Simulation summary

1. cubic boron monoarsenide, -2.4% biaxial strain in (001), no Poisson relaxation: RPBE calculated minimum direct band gap 3.234 eV; vs expt.: unstrained BAs (F-43m): smallest direct gap 4.12 eV (298 K, ellipsometry)
2. AlBN2 (Pmmn), at 4 GPa: LDA calculated minimum direct band gap 3.773 eV
3. zinc-blende boron monophosphide: GW (G0W0 from PBE) calculated minimum direct band gap 4.271 eV; vs expt.: BP (F-43m): smallest direct gap 4.25 eV (film, photo- and electroreflectance)
4. GeSiO4 (C2/c): PBE calculated minimum direct band gap 4.183 eV